DFT results

Y7Ir16O45(BO3) (P31m) / r2SCAN / volume: 12.4 Å3/atom
Al₃BC₃ (#165) / r2SCAN / volume: 11.3 Å3/atom
Ag₂Al intermetallic (#129) / r2SCAN / volume: 16.8 Å3/atom
Ca₄GeTeSeS₃ (#129) / r2SCAN+rVV10 / volume: 24.3 Å3/atom
LiCa₂AsSe (#194) / r2SCAN+rVV10 / volume: 22.6 Å3/atom
Mn₃₅Sb₂O₄₀ (#2) / r2SCAN+U / volume: 11.4 Å3/atom
Be₂₇PoS₂₆ (#156) / r2SCAN / volume: 14.8 Å3/atom
TiGe2O6 (C2/c) / r2SCAN / volume: 14.6 Å3/atom
pilsenite (Bi₄Te₃) / r2SCAN+D4 / volume: 35.0 Å3/atom; vs expt.: volume = 34.22 Å³/atom (diffraction)
barium nickel aluminum silicide BaNiAl₄Si₂ (#166) / r2SCAN / volume: 20.5 Å3/atom
BaIr4Al4 (I4/mmm) / r2SCAN+rVV10 / volume: 17.1 Å3/atom
Y₂(CO₃)₃ (diyttrium tricarbonate) (#38) / r2SCAN / volume: 13.2 Å3/atom